Computed values

MACE-MPA-0 (machine-learned potential) predicts that orthorhombic Ba2TiSnO6 (Pmm2, no. 25) (biaxially strained by +1.5% in the (001) plane) has a V/N of 14 A^3/atom.
r2SCAN+rVV10 gives tetragonal RuNiCu3 (I4mm, no. 107) a density of states within about 0.2 eV of the Fermi energy of 0.966 states/eV per atom.
PBE0@PBE predicts that rhombohedral ordered KTa0.5Nb0.5O3 (R3m, no. 160) (biaxially strained by +2.25% in the (0001) plane) has a theoretical smallest valence-to-conduction band gap at the same k-point of 4.980 eV.
PBE predicts that monoclinic Ga3PAs2 (Cm, no. 8) (+2% axial strain along [010] at fixed cross-section) has an average nearest-neighbor distance ⟨dNN⟩ of 2.438 Å, a shortest As nearest-neighbour distance of 2.462 Å and a first-shell As bond distance (max.) of 2.528 Å.
PET-OMAD-S (machine-learned potential) gives rhombohedral ordered LiTa0.5Nb0.5O3 (R3, no. 146) a V/N of 10 A^3/atom.
PBE gives AuCuFe2P2 (P-4m2) a density of states within about 0.2 eV of the Fermi energy of 0.865 states/eV per atom, a spin polarisation near the Fermi level of -42.43 % and a highest spin magnetic moment among all atomic sites of 1.744 μ_B.
PBE predicts that tetragonal Sr2ZrNbO6 (P4/mmm, no. 123) (at a pressure of 4.5 GPa) has a cell length a of 4.081 Å, a lattice parameter c of 8.168 Å, a volumetric mass density of 5.559 g/cm^3, an average nearest-neighbor distance ⟨dNN⟩ of 2.195 Å, a shortest Sr nearest-neighbour distance of 2.872 Å and a first-shell Sr bond distance (max.) of 2.901 Å.
PBEsol gives trigonal ordered ZnS0.5Se0.5 (P3m1, no. 156) a theoretical smallest valence-to-conduction band gap at the same k-point of 1.409 eV.
PET-OMat-S (machine-learned potential) gives tetragonal ordered PbZr0.5Ti0.5O3 (I4/m, no. 87) (biaxially strained by +2% in the (110) plane) an E(ε) − E(0) of 9.701 meV per atom and a mean in-plane normal stress in the tension-positive convention of 5.529 GPa.
PBE gives hcp Tc (P63/mmc, no. 194) (at a pressure of 10 GPa) a V/N of 14 A^3/atom. Experiment gives Tc (P63/mmc) at ambient pressure a volume of 14.30 Å³/atom (diffraction).
MACE-MPA-0 (machine-learned potential) predicts that Ti2WGe6 (C222) (+3% biaxial strain in the (001) plane) has a V/N of 16 A^3/atom.
LDA gives triclinic Ta3WC4 (P-1, no. 2) (ordering with C2/m symmetry, 42% of pairs unlike) a density of states within about 0.4 eV of the Fermi energy of 0.328 states/eV per atom and an energy per atom referenced to the C2/c atomic arrangement of 0.197 meV per atom.
PBEsol predicts that YSc2GaN4 (I4/mmm) (-3% biaxial strain in the (100) plane) has a lattice parameter c of 8.562 Å, a volumetric mass density of 5.636 g/cm^3, an average nearest-neighbor distance ⟨dNN⟩ of 2.101 Å, a shortest Sc nearest-neighbour distance of 2.131 Å, a first-shell Sc bond distance (max.) of 2.353 Å and a lattice strain Δd/d0 of the (100) planes of 2.127 %.
PBE predicts that cubic GaSb has an incompressibility of 45 GPa. In experiments on it, the bulk modulus is 56 GPa (polycrystal, 298 K).
PBE0@PBE predicts that InGaO3 (Cm) has a theoretical electronic band gap of 3.8 eV. In experiments on InGaO3 (β-Ga2O3 type, C2/m), the band gap is 3.3 eV (approximate).
PBE gives rhombohedral LiFe6Ge3Si (R3m, no. 160) a V/N of 13 A^3/atom.
PW91 predicts that RbCuO (I4/mmm) has a V/N of 23 A^3/atom. As measured, RbCuO (I4/mmm) has a volume of 22.04 Å³/atom (diffraction).
PBE predicts that cubic NiS (Fm-3m, no. 225) has a density of states within about 0.4 eV of the Fermi energy of 0.674 states/eV per atom and a highest spin magnetic moment among all atomic sites of 0.358 μ_B. Experiment gives NiS (B8, P63/mmc) an ordered moment of 1.5 μB (for Ni, 0 K).
PBEsol gives rhombohedral C3Si2 (R3m, no. 160) (biaxially strained by -1% in the (11-20) plane) a V/N of 10 A^3/atom.
MACE-MPA-0 (machine-learned potential) gives tetragonal Fe5Rh4Ni (P4/m, no. 83) a stiffness matrix element C44 of 108.1 GPa, a polycrystalline Poisson's ratio ν (Hill average) of 0.378, a longitudinal sound velocity vl (polycrystalline) of 5.286 km s⁻¹, an aggregate shear-wave velocity VS of 2.340 km s⁻¹ and an elastic Debye temperature θD of 331.4 K.
PBEsol gives orthorhombic TiVO4 (Pmn21, no. 31) (ε_biax = +1.5% in the (001) plane, all other strains zero) a net magnetic moment μ of 0.2 μ_B/atom.
revTPSS predicts that cubic K2HgBiF6 (Fm-3m, no. 225) (remark: doubtful: it includes the strain energy of another functional's geometry) has a formation energy of -2.1 eV atom⁻¹.
PBEsol predicts that trigonal ordered Sn0.25Si0.75C (P3m1, no. 156) has a V/N of 12 A^3/atom.
r2SCAN gives monoclinic ordered Al1.5Ga0.5O3 (Cm, no. 8) (biaxially strained by -4.5% in the (010) plane) (remark: without LO-TO splitting) a highest optical phonon frequency at Γ of 907 cm-1.
PBE gives rutile TiO2 (P42/mnm) (+2.4% biaxial strain in the (110) plane) a directional harmonic mean hole mass ⟨1/mh*⟩⁻¹ of 3.113 m0, an E(ε) − E(0) of 20.09 meV per atom and a mean in-plane normal stress in the tension-positive convention of 12.08 GPa. Measurements on unstrained TiO2 (anatase, I41/amd) find a hole mass of 0.8 m_e (298 K).
GFN1-xTB (tight binding) predicts that 4H-Si (P63/mmc, no. 194) has a Hill-averaged shear modulus GH of 45.38 GPa, an isotropic Young's modulus in the Voigt–Reuss–Hill (VRH) scheme of 115.2 GPa, a stiffness matrix element C11 of 150.0 GPa, a stiffness matrix element C12 of 56.09 GPa, a stiffness matrix element C13 of 43.13 GPa and a stiffness matrix element C33 of 166.1 GPa. When Si (Fd-3m) is measured, the shear modulus is 64.1 GPa and the Young's modulus is 179 GPa (single crystal, 298 K, whisker).
PBEsol gives tetragonal K2HgO2 (I4/mmm, no. 139) (under uniaxial strain of -1% in the [110] direction) an average lateral strain of 0.158 %.
r2SCAN predicts that ZrSi2O6 (C222) (at 4.5 GPa) has an average electron effective mass of 0.58 m0.
PET-OMAD-S+D3(BJ) (machine-learned potential) gives rhombohedral NaPSSe (R3m, no. 160) a min. optical phonon freq. at Γ (imag. as negative) of 80.46 cm-1.
r2SCAN predicts that orthorhombic GaAlNP (Pmm2, no. 25) (remark: doubtful) has a density of states within about 0.2 eV of the Fermi energy of 0.017 states/eV per atom.
WC predicts that cubic Ru3Si (Fm-3m, no. 225) has a density of states within about 0.2 eV of the Fermi energy of 1.277 states/eV per atom, a Fermi velocity averaged over the Fermi surface of 2.460 10⁵ m/s, a spin polarisation near the Fermi level of 8.80 % and a highest spin magnetic moment among all atomic sites of 1.077 μ_B.
PBEsol predicts that A15 V3Si (biaxially strained by +2% in the (001) plane) has a density of states within about 0.2 eV of the Fermi energy of 1.326 states/eV per atom, an E(ε) − E(0) of 6.687 meV per atom and a mean in-plane normal stress in the tension-positive convention of 5.701 GPa.